DFT results

With GGA-PBE, we obtain for NbTaV2O8 in Pm (+1% biaxial strain in the (001) plane) a unit cell dimension a of 4.774 angstrom, a lattice parameter b of 3.065 angstrom, a unit-cell edge length c of 9.362 angstrom, a ρ$_{calc}$ of 6.106 g/cm^3, an avg. NN distance r$_{NN}$ of 1.932 angstrom and a minimum first-shell coordination distance d$_{min}$ of Ta of 1.893 angstrom.
Calculations on BaScNiF7 in C2/c with PBE+U yield a unit cell dimension a of 9.624 angstrom, a lattice parameter b of 9.627 angstrom, a unit-cell edge length c of 7.756 angstrom and a β (conventional cell) of 126.9 °.
Calculations on rhombohedral KLuFe$_6$O$_8$ in R$\bar{3}$, no. 148 with PBE+U yield a unit cell dimension a of 8.246 angstrom and a unit-cell edge length c of 10.07 angstrom.
With GGA-PBE, we obtain for monoclinic HfTaC$_2$ in P2/m, no. 10 (+2.4% [100] uniaxial strain) a unit cell dimension a of 5.722 angstrom, a lattice parameter b of 3.211 angstrom, a unit-cell edge length c of 7.843 angstrom, a ρ$_{calc}$ of 13.26 g/cm^3, an avg. NN distance r$_{NN}$ of 2.271 angstrom and a minimum first-shell coordination distance d$_{min}$ of Hf of 2.292 angstrom. In the lab, unstrained Ta0.5Hf0.5C (alloy, rock salt, Fm-3m) shows a density of 13.6 g/cm³ (X-ray diffraction).
Calculations on tetragonal Pb$_3$S$_2$Se in I4/mmm, no. 139 (+1.5% [001] uniaxial strain) with r²SCAN yield a unit cell dimension a of 4.270 angstrom, a unit-cell edge length c of 18.39 angstrom, a ρ$_{calc}$ of 7.573 g/cm^3, an avg. NN distance r$_{NN}$ of 3.000 angstrom, a minimum first-shell coordination distance d$_{min}$ of Se of 3.019 angstrom and a distance from Se to its farthest first-shell neighbor of 3.129 angstrom.
With GGA-PBE, we obtain for monoclinic ScCu$_2$InO$_4$ in P2/m, no. 10 (-0.5% biaxial strain parallel to (001)) a unit cell dimension a of 5.718 angstrom, a lattice parameter b of 3.286 angstrom, a unit-cell edge length c of 6.099 angstrom, a ρ$_{calc}$ of 5.340 g/cm^3, an avg. NN distance r$_{NN}$ of 1.929 angstrom and a minimum first-shell coordination distance d$_{min}$ of In of 2.193 angstrom.
Calculations on rhombohedral In$_2$ScAlN$_4$ in R3m, no. 160 (-0.5% biaxial strain parallel to (0001)) with GGA-PBEsol yield a unit cell dimension a of 3.147 angstrom, a unit-cell edge length c of 31.00 angstrom, a ρ$_{calc}$ of 6.698 g/cm^3, an avg. NN distance r$_{NN}$ of 2.204 angstrom, a minimum first-shell coordination distance d$_{min}$ of Al of 2.118 angstrom and a distance from Al to its farthest first-shell neighbor of 2.138 angstrom.
With GGA-PBEsol, we obtain for tetragonal TiNiSi$_2$ in P4/mmm, no. 123 a unit cell dimension a of 3.771 angstrom, a unit-cell edge length c of 3.496 angstrom, a ρ$_{calc}$ of 5.436 g/cm^3 and an avg. NN distance r$_{NN}$ of 2.571 angstrom.
Calculations on In2SbAs in P-4m2 (at 4 GPa) with GGA-PBE yield a unit cell dimension a of 4.418 angstrom, a unit-cell edge length c of 6.245 angstrom, a ρ$_{calc}$ of 5.806 g/cm^3, an avg. NN distance r$_{NN}$ of 2.676 angstrom and an average nearest-neighbor distance at the 4-coordinate Sb site of 2.768 angstrom.
With GGA-PBE, we obtain for tetragonal NbNO in I4$_1$md, no. 109 (+2% [110] uniaxial strain) a unit cell dimension a of 3.957 angstrom, a unit-cell edge length c of 10.30 angstrom, a ρ$_{calc}$ of 5.063 g/cm^3, an avg. NN distance r$_{NN}$ of 1.940 angstrom, a minimum first-shell coordination distance d$_{min}$ of Nb of 1.918 angstrom and a distance from Nb to its farthest first-shell neighbor of 2.085 angstrom.
Calculations on NaGa4 in I4/mmm (+0.5% uniaxial strain along [001]) with GGA-PBEsol yield a unit cell dimension a of 4.207 angstrom, a unit-cell edge length c of 11.28 angstrom, a ρ$_{calc}$ of 5.024 g/cm^3, an avg. NN distance r$_{NN}$ of 2.693 angstrom, a minimum first-shell coordination distance d$_{min}$ of Ga of 2.494 angstrom and a distance from Ga to its farthest first-shell neighbor of 2.626 angstrom. Experimentally, unstrained NaGa4 (I4/mmm) has a = 4.226, c = 11.263 Å.
With DFT-LDA, we obtain for Mo4IrPt3 in Pmm2 a unit cell dimension a of 2.707 angstrom, a lattice parameter b of 4.406 angstrom, a unit-cell edge length c of 9.695 angstrom, a ρ$_{calc}$ of 16.67 g/cm^3, an avg. NN distance r$_{NN}$ of 2.705 angstrom and a minimum first-shell coordination distance d$_{min}$ of Mo of 2.701 angstrom.
With GGA-PBEsol, we obtain for monoclinic In$_2$Ga$_3$Al$_3$N$_8$ in Pm, no. 6 (-1% biaxial strain parallel to (100)) a unit cell dimension a of 7.763 angstrom, a lattice parameter b of 3.197 angstrom, a unit-cell edge length c of 7.646 angstrom, a ρ$_{calc}$ of 5.538 g/cm^3, an avg. NN distance r$_{NN}$ of 1.930 angstrom and a minimum first-shell coordination distance d$_{min}$ of In of 2.080 angstrom.
Calculations on orthorhombic Hf$_4$Zr$_3$Sn in Pmm2, no. 25 (-0.5% [010] uniaxial strain) with GGA-PBEsol yield a unit cell dimension a of 3.199 angstrom, a lattice parameter b of 10.02 angstrom, a unit-cell edge length c of 5.423 angstrom, a ρ$_{calc}$ of 10.57 g/cm^3, an avg. NN distance r$_{NN}$ of 3.072 angstrom and a minimum first-shell coordination distance d$_{min}$ of Hf of 3.044 angstrom.
Calculations on rutile SnO$_2$ in P4$_2$/mnm, no. 136 with GGA-PBEsol yield a unit cell dimension a of 4.773 angstrom, a unit-cell edge length c of 3.217 angstrom, a ρ$_{calc}$ of 6.830 g/cm^3, an avg. NN distance r$_{NN}$ of 2.067 angstrom and a d$_{min}$(Sn–any atom) of 2.067 angstrom. In the lab, it shows a = 4.737, c = 3.186 Å (rutile, low temperature) and a density of 6.99 g/cm³.
Calculations on rhombohedral InBP$_2$ in R3m, no. 160 with GGA-PBEsol yield a unit cell dimension a of 3.629 angstrom, a unit-cell edge length c of 18.80 angstrom, a ρ$_{calc}$ of 4.359 g/cm^3, an avg. NN distance r$_{NN}$ of 2.118 angstrom, a minimum first-shell coordination distance d$_{min}$ of P of 1.934 angstrom and a distance from P to its farthest first-shell neighbor of 2.176 angstrom.